compound  space group  theory  atomic volume [Å^3/atom]  experiment
KSnBi  P6₃mc  r2SCAN+rVV10  38  -
La₂Pd₂Pb  P4/mbm  DFT-r2SCAN  25  volume = 24.87 Å³/atom (diffraction)
Nb2O5  Amm2  DFT-r2SCAN  16  Nb2O5 (C2/c): volume = 11.91 Å³/atom (diffraction)
MoNiP₂  P6₃/mmc  DFT-r2SCAN  14  -
NaAlPo₂  I4/mcm  r2SCAN+rVV10  31  -
LiSrAuSnP  P3m1  DFT-r2SCAN  25  -
La₃MgSb₅  P6₃/mcm  r2SCAN+rVV10  28  -
HfBr₂  P-3m1  rev-vdW-DF2  24  -
TiMoS  P4/nmm  r2SCAN+D4  16  -
SrZn₂P₂  P-3m1  DFT-r2SCAN  20  -
LiPt₂Cu  P-3m1  DFT-r2SCAN  14  -
CaDyReH₆  F-43m  DFT-r2SCAN  10  -
Sr₂OI₂  Ibam  r2SCAN+rVV10  31  volume = 31.09 Å³/atom (173 K, diffraction)
Ca4Ga2As2S3  R-3m  DFT-PBEsol  22  -
In3SbTe2  P-3m1  r2SCAN+rVV10  29  -
AuAl9  Cmcm  DFT-r2SCAN  17  -